Computed values

- Ca2MgSbAs [Cmc21]: HSE computed band gap 1.20 eV
- ordered Si0.5Ge0.5O2 [I-4m2, tetragonal]: DD-r²SCANH computed band gap 7.33 eV
- 4H-tin disulfide: MS-PBEl computed band gap 1.62 eV [observed: band gap 2.22 eV (4-layer polytype, optical absorption)]
- ordered SrS0.5Te0.5 [R-3m, rhombohedral], constrained to the Ba2STe lattice: GGA-PBEsol computed band gap 1.86 eV
- LiBa4B3N6 [Im-3m]: DFT-LDA computed band gap 2.06 eV
- ordered Ba0.5Sr0.5CuP [P-3m1, trigonal]: DFT-LDA computed band gap 0.00 eV
- ordered LiGa0.5Al0.5O2 [I-4, tetragonal]: r²SCAN+D3(BJ) computed band gap 4.93 eV
- rhombohedral potassium niobate [R3m, rhombohedral], uniaxial strain ε = -1.5% along [1-100]: HSE computed band gap 3.45 eV
- WPd3 [I4/mmm, tetragonal]: WC+SOC computed band gap 0.00 eV
- ordered GaP0.8Sb0.2 [Cm, monoclinic]: HSEsol computed band gap 1.41 eV
- PtIrNi2Al4 [Pmm2, orthorhombic]: HSEsol computed band gap 0.00 eV
- ordered LiIn0.5Ga0.5O2 [I-4, tetragonal]: B3PW91 computed band gap 4.21 eV
- ordered PbS0.2Se0.4Te0.4 [I4mm, tetragonal]: HSE computed band gap 0.92 eV
- AuNi [Pm-3m, cubic]: vdW-DF3-opt2 computed band gap 0.00 eV
- InAl5As6 [R3, rhombohedral]: r²SCAN0 computed band gap 3.14 eV
- Al3BP3As [Pmm2, orthorhombic]: GGA-PBEsol computed band gap 0.45 eV
- Na2HgTe2 [I4/mmm, tetragonal]: PBEsol+D3(BJ) computed band gap 0.86 eV
- CdHg2Se2Te [Cmc2_1, orthorhombic]: HSE computed band gap 0.46 eV
- K2Li2PtO4 [C2/m], +1% uniaxial strain along [001], other dimensions held: mBJ computed band gap 2.31 eV
- SnSi3 [P-4m2], -3% uniaxial strain along [100]: SCAN (remark: doubtful: the gap is so narrow that the bands may be crossed or inverted) computed band gap 0.02 eV
- Ba2Cu2HfSe3S2 [C2/m]: HSE computed band gap 0.97 eV
- Na2InAlS4 [I-4]: MN12-SX computed band gap 3.48 eV
- VMo3N4 [P-3m1, trigonal]: N12 computed band gap 0.00 eV
- MgAl2Se2S2 [P2, monoclinic]: TASK computed band gap 4.08 eV
- NiSiO3 [R-3], -0.75% uniaxial strain along [0001]: DD-RSH-CAM computed band gap 7.80 eV
- SiO2 (silica) [C222_1, orthorhombic]: HSE computed band gap 7.52 eV [observed: SiO2 (quartz, P3121): band gap 9.3 eV (single crystal, 298 K, indirect)]
- CaGeTe2 [P4/mmm, tetragonal]: r²SCAN+SOC computed band gap 0.67 eV
- CaIn2SnO6 [R3, rhombohedral], at 6 gigapascals: optB88-vdW computed band gap 2.09 eV
- Rb2PdAuF6 [Fm-3m, cubic]: r²SCAN computed band gap 0.00 eV
- ZrS2 (zirconium disulfide) [R-3m, rhombohedral], (0001)-plane biaxial strain: -3%: r²SCAN0 computed band gap 2.22 eV [observed: unstrained ZrS2 (1T octahedral layered, P-3m1): band gap 1.68 eV]
- CsCl-type CsI [Pm-3m], at 1 GPa: SCAN computed band gap 4.55 eV [observed: CsI (B2 (CsCl-type), Pm-3m) at ambient pressure: band gap 6.3 eV]
- ordered AlP0.875As0.125 [P3m1, trigonal], constrained to the Ga8P7As lattice: HSE computed band gap 2.35 eV